According to rev-vdW-DF2, cobalt monoboride (space group Cmcm) (+2.4% uniaxial strain along [100]) has a mean atomic volume of 7.8 Å^3/atom. As measured, unstrained CoB (Pnma) has a volume of 7.86 Å³/atom (diffraction).
At the PET-OMat-S+D3(BJ) (machine-learned potential) level, Hg7S5Se2 (space group R3m) (remark: without LO-TO splitting) shows a highest-frequency Γ mode without LO–TO splitting of 278 cm^-1.
At the GFN1-xTB (tight binding) level, SnGe3 (space group P-3m1) (+1.5% biaxial strain in the (0001) plane) shows a strain energy of 3.930 meV per atom and a mean in-plane stress σ_∥ (positive = tensile) of 1.474 GPa.
At the DFT (PBEsol) level, manganese monoselenide (space group P6_3/mmc) (on the lattice of NiSe) shows a magnetization M of 1.38 Bohr magnetons per atom.
According to MACE-MPA-0 (machine-learned potential), smithsonite (zinc(II) carbonate) has a mean atomic volume of 9.9 Å^3/atom. As measured, it has a volume of 9.39 Å³/atom (diffraction).
At the DFT (PBEsol) level, aluminium diboride (space group P6/mmm) (-1.5% biaxial strain in the (0001) plane) shows a strain perpendicular to the (0001) plane of -0.006 %.
According to DFT (PBEsol), inverse spinel MgGa2O4 (space group Imma) has a mean atomic volume of 10.1 Å^3/atom.
According to DFT-LDA, copper has an electronic DOS in a window of about ±0.2 eV centered on the Fermi energy of 0.287 states/eV per atom and an avg. Fermi velocity v_F of 11.19 10⁵ m/s.
At the PBE+U+D3(BJ) level, Cu2InGaO4 (space group P-3m1) shows a lowest optical-branch frequency at the BZ center (negative for an imaginary mode) of 34.20 cm^-1.
According to PET-MAD-S 1.6 (machine-learned potential), In2AlP2Sb (space group Imm2) has a heat of formation of -0.34 eV per atom.
At the DFT (PBEsol) level, CsCl-type caesium iodide (space group Pm-3m) (at 2 GPa) shows an electron effective mass m* of 0.48 m₀. When CsI (CsCl type, Pm-3m) at ambient pressure is measured, the electron mass is 0.42 m_e (band mass, not polaron mass).
According to DFT (PBEsol), Pt8Bi2Te (space group P4/mmm) (at 4.5 GPa) has a unit-cell edge length a of 3.945 Å, a lattice constant c of 12.47 Å, a theoretical density of 18.02 g/cc, an average nearest-neighbor distance of 2.759 Å, a shortest Te–neighbor distance in the first coordination shell of 2.713 Å and a maximum distance from Te to its first-shell neighbors of 2.713 Å.